[DFT (r2SCAN)] MgNi₁₁ (C2/m, #12): energy of formation = 0.01 eV per atom
[DFT (r2SCAN)] K2CrP2 (Ibam): largest atomic moment = 1.84 μB, magnetisation = 0.00 T, lead of parallel spins over the best other order = -33.7 meV per magnetic atom
[DFT (r2SCAN)] Ca₂Rh₅B₄ (Fmmm, #69): density = 7.08 g/cm³, energy above competing phases = 4 meV/atom, cohesive energy = 5.80 eV/atom, states at Fermi level = 0.38 per eV per atom
[PBEsol+DMFT at 600 K with U = 5.8 eV, paramagnetic] scacchite (MnCl2) (R-3m), u: 5.8, double counting: following, kelvin: 600: paramagnet's gap by DMFT = 5.3 eV, paramagnet's largest lasting local moment along one axis by DMFT = 4.9 μB, largest instantaneous local moment along one axis by DMFT = 4.88 μB
[DFT (HSE06)] orthorhombic CrVO4 (Cmcm): band gap of the HSE06 run from which G0W0 starts = 3.79 eV
[DFT (r2SCAN)] Ba₂ZnO₂I₂ (C2/m, #12): energy of formation = -2.22 eV per atom
[rev-vdW-DF2] SiS₂ (Pa-3, #205): calculated band gap = 0.00 eV
[DFT (r2SCAN)] Os₂B₃ (P6₃/mmc, #194): bulk modulus = 356 GPa [experiment: bulk modulus = 397 GPa (powder, synchrotron XRD in a diamond anvil cell to 358 GPa)]